{"compound": "MgAgCu2", "space_group": "#119", "method": "DFT-LDA", "remark": "doubtful: it includes the strain energy of another functional's geometry", "E_f [eV per atom]": -0.04}
{"compound": "W2Se3Te", "space_group": "Pm", "method": "rev-vdW-DF2", "E_f [eV per atom]": -0.37}
{"compound": "Co2NiPtCu6", "space_group": "#6", "method": "PET-OMat-S (machine-learned potential)", "E_f [eV per atom]": 0.03}
{"compound": "Sr3NiAg", "space_group": "#12", "method": "MACE-MPA-0 (machine-learned potential)", "E_f [eV per atom]": -0.14}
{"compound": "Y3CoTe", "space_group": "#11", "method": "DFT-LDA", "remark": "doubtful: it includes the strain energy of another functional's geometry", "E_f [eV per atom]": -0.70}
{"compound": "SrAgAl5Ga", "space_group": "#99", "method": "PET-OMAD-S (machine-learned potential)", "E_f [eV per atom]": -0.21}
{"compound": "CuIn5", "space_group": "#140", "method": "DFT (PBEsol)", "E_f [eV per atom]": 0.04}
{"compound": "ordered Hg0.2Zn0.8S0.4Te0.6", "space_group": "#8", "method": "r2SCAN+SOC", "remark": "doubtful: it includes the strain energy of another functional's geometry", "E_f [eV per atom]": -0.58}
{"compound": "MgTe", "space_group": "#136", "method": "revTPSS", "E_f [eV per atom]": -0.88, "expt.": "MgTe (P63mc): formation enthalpy -208 kJ/mol (powder, tabulated experimental enthalpy)"}
{"compound": "ordered Zn0.5Cd0.5SnSb2", "space_group": "#82", "method": "GAM", "E_f [eV per atom]": -0.03}
{"compound": "HfZr4Al", "space_group": "#38", "method": "rMS-RPBEl", "E_f [eV per atom]": -0.14}
{"compound": "Sr2Sn3O8", "space_group": "#12", "method": "MACE-MPA-0 (machine-learned potential)", "E_f [eV per atom]": -2.28}
{"compound": "Ca2HfPbO6", "space_group": "#14", "method": "HSE06 hybrid DFT", "E_f [eV per atom]": -2.59}
{"compound": "Cd2ZnHgSe2Te2", "space_group": "Cm", "method": "OFR2", "remark": "doubtful: it includes the strain energy of another functional's geometry", "E_f [eV per atom]": -0.44}
{"compound": "Y6NiBr10", "space_group": "P-1", "method": "MACE-MPA-0 (machine-learned potential)", "E_f [eV per atom]": -1.73}
{"compound": "ScNiGa2", "space_group": "Cmcm", "method": "optB88-vdW", "remark": "doubtful: it includes the strain energy of another functional's geometry", "E_f [eV per atom]": -0.64}
{"compound": "ordered ScHf0.5Zr0.5Rh6", "space_group": "#139", "method": "PET-OMat-S (machine-learned potential)", "E_f [eV per atom]": -0.66}
{"compound": "Ti8In2C3N3", "space_group": "#164", "method": "HSE06 hybrid DFT", "E_f [eV per atom]": -1.23}
{"compound": "Ca6Sc2N2BiSb3", "space_group": "#5", "method": "optB88-vdW", "remark": "doubtful: it includes the strain energy of another functional's geometry", "E_f [eV per atom]": -1.40}
{"compound": "ordered AlAs0.25Sb0.75", "space_group": "#156", "method": "LAK", "remark": "doubtful: it includes the strain energy of another functional's geometry", "E_f [eV per atom]": -0.27}
{"compound": "YAgOSe", "space_group": "#166", "method": "DFT (PBEsol)", "E_f [eV per atom]": -1.92}
{"compound": "ordered TaSe0.75S1.25", "space_group": "#8", "method": "MS-PBEl", "remark": "doubtful: it includes the strain energy of another functional's geometry", "E_f [eV per atom]": -0.83}
{"compound": "Mn4CoNi15", "space_group": "#123", "method": "HSE06 hybrid DFT", "remark": "doubtful: it includes the strain energy of another functional's geometry", "E_f [eV per atom]": -0.22}
{"compound": "Li6LaCeBi4", "space_group": "#12", "method": "MACE-MPA-0 (machine-learned potential)", "E_f [eV per atom]": -0.70}